LaIrIn5 (P4/mmm, #123) (biaxially strained by +1.6% in the (001) plane) was studied in DFT (PBEsol), where its V/N equals 24.0 Å³/atom.
As measured, unstrained SiO2 (P3121) has a volume of 12.58 Å³/atom (diffraction). Within non-SCC DFTB (tight binding), alpha-quartz SiO2 (P3_221, #154) (biaxially strained by +1% in the (0001) plane) is found to have a V/N of 12.5 Å³/atom.
Within DFT (PBE), TaV3O8 (Cmmm, #65) is found to have a V/N of 10.6 Å³/atom.
LaWSb3 (Pbcm) was studied in SevenNet-l3i5 (machine-learned potential), where its V/N equals 26.2 Å³/atom.
Experiment gives CoAs (Cmcm) a volume of 13.43 Å³/atom (diffraction). CoAs (P6_3mc, #186) was studied in SevenNet-l3i5 (machine-learned potential), where its V/N equals 15.7 Å³/atom.
Within PBE+D3(BJ), PF5 (I4/m) is found to have a V/N of 13.1 Å³/atom.
Within PET-OMAD-S (machine-learned potential), Co3NiGe4 (R3, #146) is found to have a V/N of 12.0 Å³/atom.
cubic SrHfO3 was studied in DFT (PBEsol), where its V/N equals 13.8 Å³/atom.
Within GFN1-xTB (tight binding), GeSi5N8 (Pm, #6) (uniaxial [010] strain of +2%) is found to have a V/N of 11.7 Å³/atom.
Within PBE+U, Ca2GdAu14Sb (P3m1) is found to have a V/N of 20.6 Å³/atom.
Experimentally, Ni3Fe (Pm-3m) has a volume of 11.14 Å³/atom (diffraction). Within MACE-MPA-0 (machine-learned potential), Ni3Fe (R-3m) is found to have a V/N of 11.2 Å³/atom.
FeCo2NiB4 (Pm) (at 8 GPa) was studied in PET-OMat-S (machine-learned potential), where its V/N equals 7.6 Å³/atom.
In5Al2As5Sb2 (R3m, #160) was studied in DFT (PBEsol), where its V/N equals 28.4 Å³/atom.
Tl2Ge2Cl3Br3 (P-4m2, #115) (at 0.5 GPa) was studied in DFT (PBEsol), where its V/N equals 28.6 Å³/atom.
Within DFT (PBEsol), Ga2Al2P3As (Pm) is found to have a V/N of 20.9 Å³/atom.
In the lab, In2Ge2O7 (C2/m) shows a volume of 12.73 Å³/atom (300 K, diffraction). Within DFT (PBE), In2Ge2O7 (Fd-3m, #227) is found to have a V/N of 11.0 Å³/atom.
Sr4AuInN2 (Amm2) (+2.4% uniaxial strain along [100]) was studied in DFT (PBE), where its V/N equals 25.6 Å³/atom.
TaNb3N4 (C2/m, #12) (at 2.5 GPa) was studied in DFT (PBEsol), where its V/N equals 10.5 Å³/atom.
Li4NbO4 (I4/m, #87) (biaxially strained by +0.5% in the (001) plane) was studied in DFT (PBEsol), where its V/N equals 10.6 Å³/atom.
Within DFT (PBEsol), A15 Nb3Al (biaxially strained by -2% in the (001) plane) is found to have a V/N of 16.6 Å³/atom.
Al2PAs (R3m, #160) (biaxially strained by +2.4% in the (0001) plane) was studied in GFN1-xTB (tight binding), where its V/N equals 22.2 Å³/atom.
Ru3Co2NiAl6 (Cmmm) was studied in r2SCAN meta-GGA, where its V/N equals 12.4 Å³/atom.
HfSnGeSiS8 (P2, #3) was studied in MACE-MPA-0 (machine-learned potential), where its V/N equals 21.1 Å³/atom.
Within DFT (PBEsol), HfV3O8 (Pmmm, #47) is found to have a V/N of 10.4 Å³/atom.